Computed values

| Compound | Symmetry | Theory | Average volume per atom [Å³ per atom] | expt. |
|---|---|---|---|---|
| K2NaSbCl6 | #14 | r²SCAN+rVV10 | 27.5 | - |
| Ba3SrPd | #31 | r²SCAN+rVV10 | 51.0 | - |
| CaMn2Cl6 | #12 | r²SCAN+U+rVV10 | 24.2 | - |
| Pd4Ag4Au5 | I4/m | r²SCAN | 16.6 | - |
| LiCe2Cl6 | #14 | r²SCAN+U | 24.6 | - |
| La4SnSe2S | #74 | r²SCAN+rVV10 | 29.4 | - |
| Ca5PuN4 | #12 | r²SCAN | 19.1 | - |
| CsCl-type PuRu | Pm-3m | r²SCAN | 19.6 | volume 19.03 Å³/atom (diffraction) |
| SrInSn4 | #71 | r²SCAN | 29.5 | - |
| CaGa6Al2 | #71 | r²SCAN | 19.5 | - |
| Ca8Rh3Ag2 | #65 | r²SCAN | 27.2 | - |
| CeEuAu2 | P21/m | r²SCAN | 26.9 | - |
| ordered Ba0.5Ca0.5AuSn | #164 | r²SCAN | 27.2 | - |
| MgAl2GeO6 | #15 | r²SCAN | 11.2 | - |
| MnPd3Au12 | #123 | r²SCAN | 16.9 | - |
| Mg2Rh5Si2Sb | #127 | r²SCAN | 15.3 | - |